YSc4AlN6 (space group C2, No. 5); DFT (PBE); lowest ω_opt(Γ) (< 0 if imaginary) 101.6 1/cm
CCTO (CaCu3Ti4O12), biaxial ε∥ = -0.75%, (111) plane; DFT (PBEsol); calculated VBM–CBM gap 0.00 eV [experiment: unstrained CaCu3Ti4O12 (Im-3): band gap 1.27 eV (indirect)]
MnFePd3Pt3 (space group P2/m); WC; magnetic moment 1.07 Bohr magnetons per atom
alpha-MoSi2 (space group I4/mmm), -0.8% uniaxial strain along [110]; PET-OMAD-S (machine-learned potential); cell volume per atom 13.2 Å^3/atom [experiment: unstrained MoSi2 (I4/mmm): volume 13.42 Å³/atom (diffraction)]